Simulation summary

With PET-OMat-S (machine-learned potential), we obtain for trigonal YGaN2 (P3m1, #156) a bulk modulus of 121 GPa.
Calculations on tetragonal SrCa (P4/mmm, #123) with GGA-PBEsol yield a bulk modulus of 15 GPa.
Calculations on rock-salt NbC (Fm-3m, #225) (at 5 GPa) with GGA-PBEsol yield a bulk modulus of 343 GPa. As measured, NbC (Fm-3m) at ambient pressure has a bulk modulus of 300 GPa (room-temperature experiment of Brown et al. 1966).
With r²SCAN, we obtain for hexagonal HfMo3N4 (P-6m2, #187) a bulk modulus of 329 GPa.
With r²SCAN, we obtain for tetragonal Ta2Mo2CN (I-4m2, #119) a bulk modulus of 284 GPa.
Calculations on Ca2PI (R-3m) with PET-OMAD-S (machine-learned potential) yield a bulk modulus of 34 GPa.
With GGA-PBEsol, we obtain for Rh a bulk modulus of 297 GPa. As measured, it has a bulk modulus of 270.4 GPa (300 K).
With MACE-MPA-0 (machine-learned potential), we obtain for tetragonal HfZrCSi (P4/mmm, #123) a bulk modulus of 153 GPa.
Calculations on Li7Zn (P-6m2) with PET-OMAD-S (machine-learned potential) yield a bulk modulus of 17 GPa.
With PET-OMAD-S (machine-learned potential), we obtain for fluorite-type ScH2 (Fm-3m, #225) a bulk modulus of 96 GPa. Measurements on it find a bulk modulus of 114 GPa.
With GGA-PBEsol, we obtain for rhombohedral TaVC2 (R3m, #160) a bulk modulus of 221 GPa.
Calculations on β-NaN3 with SevenNet-l3i5 (machine-learned potential) yield a bulk modulus of 26 GPa. In the lab, NaN3 (C2/m) shows a bulk modulus of 17.56 GPa (equation of state).
Calculations on c-BAs (at 10 GPa) with GGA-PBEsol yield a bulk modulus of 180 GPa. Experiment gives BAs (cubic, F-43m) at ambient pressure a bulk modulus of 148 GPa.
With GGA-PBEsol, we obtain for tetragonal TaRhCo2 (P4/mmm, #123) a bulk modulus of 278 GPa.
With GGA-PBEsol, we obtain for α-GeTe (R3m) a bulk modulus of 44 GPa. Experimentally, it has a bulk modulus of 35 GPa (synchrotron powder XRD in a diamond anvil cell).
Calculations on c-BN with rev-vdW-DF2 yield a bulk modulus of 375 GPa. Experimentally, it has a bulk modulus of 387 GPa (zincblende, X-ray diffraction under pressure).